DFT (PBEsol) run on layered perovskite Sr2TiO4, +1.5% shear, axes [100] and [001] (remark: without LO-TO splitting) finished: maximum zone-center phonon frequency (no LO-TO splitting) = 558 1/cm [measured: unstrained Sr2TiO4 (I4/mmm): highest zone-centre phonon = 578 cm⁻¹ (powder, Raman)]